{"compound": "SrAu2SiSe4", "space_group": "I222, orthorhombic", "method": "GGA-PBEsol", "transverse speed of sound in a polycrystal [km/s]": 1.137, "elastic Debye temperature [K]": 130.0}
{"compound": "Ag9Cu(101) surface", "space_group": "P4/mmm, tetragonal", "system": "thickness t = 11.3 Å", "method": "HSEsol", "density of states within about 0.2 eV of the Fermi level [states/eV per atom]": 0.241}
{"compound": "Ru2Rh3Pt4(100) surface", "space_group": "C2/m, monoclinic", "system": "thickness t = 21.8 Å", "method": "GGA-PBEsol", "work function [eV]": 5.15}
{"compound": "NiSbS", "space_group": "P213", "system": "As substituting for Sb, 1 in 8", "method": "r2SCAN meta-GGA", "lattice constant a [Å]": 5.901, "mean distance from the doped site to its 4 nearest neighbours [Å]": 2.419, "change in volume per atom [%]": -1.477}
{"compound": "MgZn2O3(110) surface", "space_group": "C2221, orthorhombic", "system": "thickness t = 12.9 Å", "method": "HSE06 hybrid DFT", "ionization potential [eV]": 7.03}
{"compound": "Fe8Ir", "space_group": "C2/m", "method": "HSE06 hybrid DFT", "calculated band gap [eV]": 0.00}
{"compound": "ordered Cd0.6Hg0.4Se0.4Te0.6", "space_group": "Cm, monoclinic", "method": "HSE06 hybrid DFT", "calculated band gap [eV]": 0.68}
{"compound": "M-type lutetium tantalate", "system": "Al_Ta defect, substituted fraction x = 1/4", "method": "r2SCAN meta-GGA", "lattice constant a [Å]": 6.900, "lattice constant b [Å]": 10.81, "lattice constant c [Å]": 5.013, "mean distance from the doped site to its 4 nearest neighbours [Å]": 1.818, "change in volume per atom [%]": -1.095}
{"compound": "Heusler TiNi2Ga", "experiment": "formation enthalpy = -0.4405 eV/atom (298 K, direct reaction calorimetry)", "method": "r2SCAN meta-GGA", "formation energy [eV/atom]": -0.57}
{"compound": "LiF2H(10-10) surface", "space_group": "R-3m, rhombohedral", "system": "thickness t = 4.3 Å", "method": "r2SCAN meta-GGA", "electron affinity [eV]": 1.52}
{"compound": "Cs2CaCl2I2(100) surface", "space_group": "I4/mmm, tetragonal", "system": "thickness t = 8.1 Å", "method": "PBEsol+D3(BJ)", "ionization potential [eV]": 4.82}
{"compound": "ordered GdTa0.5Nb0.5O4", "space_group": "P2, monoclinic", "method": "GGA-PBEsol", "mean distance from Ta to its 6 nearest neighbours [Å]": 2.019, "mean distance from Nb to its 6 nearest neighbours [Å]": 2.022}